Within PET-OMat-S+D3(BJ) (machine-learned potential), WMoS4 (P-6m2) (biaxial ε∥ = -1%, (0001) plane) (remark: without LO-TO splitting) is found to have a highest phonon wavenumber at q = 0 (without LO–TO splitting) of 463 cm⁻¹. Within PET-OMat-S (machine-learned potential), vacancy-ordered double perovskite cesium chlorostannate (remark: without LO-TO splitting) is found to have a highest phonon wavenumber at q = 0 (without LO–TO splitting) of 280 cm⁻¹. In experiments on it, the highest zone-centre phonon is 308 cm⁻¹ (vacancy-ordered double perovskite, powder, Raman spectroscopy).